Simulation summary

Crystal & Symmetry & System & Theory & Remark & Result & experiment \\
\hline
monoclinic FrAgSnCl2F4 & No. 5 & - & HSE06 & doubtful: two programs disagree under PBEsol & lattice parameter a 6.696 Å & - \\
tetragonal VPt14Ni intermetallic & No. 123 & neutral Pt vacancy (Vac_{Pt}) (site 4 of 5), periodic cell with 32 atoms & PBEsol+DMFT & - & highest long-lived on-site d-electron moment in the paramagnetic (PM) phase 0.420 μB; largest unscreened (instantaneous) d-shell local moment 1.867 μB & - \\
rhombohedral zirconium oxide (Zr4O) & No. 148 & neutral native O interstitial (O_{i}), 30-site supercell, μ_Zr at the Zr-rich limit & r²SCAN & - & ΔEf 0.36 eV & - \\
orthorhombic HfPd2Cu intermetallic & No. 59 & - & OFR2 & doubtful: it includes the strain energy of another functional's geometry & formation energy -0.63 eV per atom & - \\
orthorhombic Mg2PtPd3 intermetallic & No. 65 & (010) face, film thickness 6.1 Å & PBEsol & - & surface formation energy 1.52 J m-2 & - \\
hexagonal Mo2Ru3Ni intermetallic & No. 187 & - & HSE06 & - & electronic DOS in a window of about ±0.2 eV centered on the Fermi energy 0.602 states/eV per atom; spin polarization P close to the Fermi level -2.64 %; maximum site-projected spin moment 0.941 μB & - \\
gallium phosphide & - & Zr at the Ga position (Zr_{Ga}), 1-in-16 replacement & PBEsol+SOC & doubtful: the moment doesn't fit the electron count, so bands are partly filled on this k-mesh & net spin magnetisation per cell 0.850 μB; maximum site-projected spin moment 0.380 μB; maximum absolute site-resolved orbital moment m_orb 0.017 μB & - \\
hexagonal tantalum molybdenum chromium nitride (Ta2MoCrN4) & No. 187 & - & PBEsol & - & electronic DOS in a window of about ±0.2 eV centered on the Fermi energy 0.423 states/eV per atom; Hill-averaged shear modulus GH 222.8 GPa; polycrystalline Young's modulus (Hill) 553.1 GPa; C11 613.5 GPa; C12 194.4 GPa; C13 202.9 GPa & - \\
rhombohedral nickel silver sulfide (Ni6AgS8) & No. 148 & - & HSE12s & - & electronic DOS in a window of about ±0.4 eV centered on the Fermi energy 0.400 states/eV per atom & - \\
tetragonal Pt6AuSn intermetallic & No. 123 & Ga at the Au position (Ga_{Au}), 1-in-4 replacement & r2SCAN+SOC & - & substitution energy E_sub -1.90 eV & - \\
hexagonal cesium hydride & No. 187 & neutral Cs vacancy (V_{Cs}), 36-site supercell, μ_Cs at the Cs-rich limit & WC & doubtful: it includes the strain energy of another functional's geometry & ΔEf 2.78 eV & - \\
triclinic LiC2HO2(010) & No. 2 & film thickness 4.7 Å & HSE06 & - & surface formation energy 0.27 J m-2 & - \\
tetragonal magnesium gold germanide (Mg5Au4Ge) & No. 123 & - & PBEsol & - & formation energy -0.50 eV per atom & - \\
Sc6Sn2O & - & (0001) film, about 10 Å thick (on the ordered crystal's own axes), with Y for the outermost Sc & MS-PBEl & - & electronic DOS in a window of about ±0.2 eV centered on the Fermi energy 1.165 states/eV per atom & - \\
orthorhombic Sr3SiCl2(010) & No. 71 & film thickness 13.2 Å & HSE06 & - & calculated bandgap energy 0.68 eV & - \\
tetragonal Pt8Sn intermetallic & No. 139 & (001) face, film thickness 4.0 Å & HSE12s & doubtful: it includes the strain energy of another functional's geometry & surface formation energy 1.88 J m-2 & - \\
L10 VPt & - & - & HSE06 & - & electronic DOS in a window of about ±0.2 eV centered on the Fermi energy 0.432 states/eV per atom; Fermi-surface average of vF 6.840 10⁵ m/s & - \\
hexagonal yttrium gold silicide (YAuSi) & No. 186 & (11-20) face, film thickness 8.5 Å & HSE06 & - & calculated bandgap energy 0.00 eV & - \\
rhombohedral SrNiAl2 intermetallic & No. 160 & (11-20) face, film thickness 10.5 Å & r²SCAN & - & mean nearest-neighbour distance 2.562 Å; slab thickness between the outermost nuclei 9.386 Å; minimum interatomic distance 2.355 Å & - \\
orthorhombic Ca3Zn intermetallic & No. 62 & - & r²SCAN & - & lattice parameter a 7.905 Å; lattice constant b 10.15 Å; c-axis length 6.859 Å; D_calc 2.240 g cm⁻³; mean nearest-neighbour distance 3.077 Å; minimum interatomic distance 3.044 Å & Ca3Zn (Re3B type, Cmcm): density = 2.2 g/cm³ (X-ray density, X-ray diffraction) \\
NiAs-type SnCu & - & Mg at the Sn position (Mg_{Sn}), 1-in-16 replacement & mBEEF & doubtful: it includes the strain energy of another functional's geometry & substitution energy E_sub -0.20 eV & - \\
rutile germanium dioxide & - & Ir at the Ge position (Ir_{Ge}), 1-in-16 replacement & HISS & doubtful & calculated maximum bandgap in the neighbourhood of the Fermi energy 2.903 eV & undoped GeO2 (rutile, P42/mnm): band gap = 4.68 eV (10 K, optical absorption) \\
triclinic lanthanum titanium trioxide & No. 2 & neutral native La interstitial (La_{i}), periodic cell with 30 atoms & r²SCAN & - & electronic DOS in a window of about ±0.4 eV centered on the Fermi energy 0.336 states/eV per atom & - \\
tetragonal ordered In0.2Ga0.8P(100) & No. 119 & film thickness 7.8 Å & PET-OMat-S (machine-learned potential) & - & surface formation energy 0.69 J m-2 & - \\